Task: estimate the B3LYP result for tetragonal GaNaGeSe₄ (No. 82).
Answer: volume 30.0 Å³/atom

Task: estimate the DFT (r2SCAN) result for MoTaC2 (P63/mmc) (on the lattice of MoVC2).
Answer: resistivity at 300 K 27.5 μΩ cm

Task: estimate the DFT (r2SCAN) result for tetragonal NaCdPO₄ (sodium cadmium phosphate) (No. 82) ((100)-plane biaxial strain: +1.5%).
Answer: static dielectric constant 5.7

Q: What does DFT (r2SCAN) give for double perovskite TaLa₂NaO₆ (+1% axial strain in the [100] direction) (remark: without LO-TO splitting)?
A: The highest zone-center phonon is 736 cm-1.

Task: estimate the HSEsol+SOC result for Ga3Al4P6As (R3m).
Answer: calculated smallest direct gap 2.189 eV

Experiment gives unstrained ZnP2 (P41212) a band gap of 2.14 eV (300 K, indirect absorption edge).
Q: What does TASK give for tetragonal zinc diphosphide ((001)-plane biaxial strain: +3%)?
A: The calculated band gap is 1.81 eV.

Task: estimate the DD-RSH-CAM result for monoclinic ThSrBr₆ (No. 12).
Answer: calculated smallest direct gap 6.588 eV

Q: What does SevenNet-l3i5 (machine-learned potential) give for Ti3Pt2PdZn2Al (Amm2)?
A: The shear modulus (Hill average) is 37.39 GPa, the Young's modulus (Hill average) is 103.3 GPa, the Poisson's ratio (Hill average) is 0.381, the longitudinal speed of sound in a polycrystal is 4.514 km/s, the transverse speed of sound in a polycrystal is 1.978 km/s and the elastic Debye temperature is 267.2 K.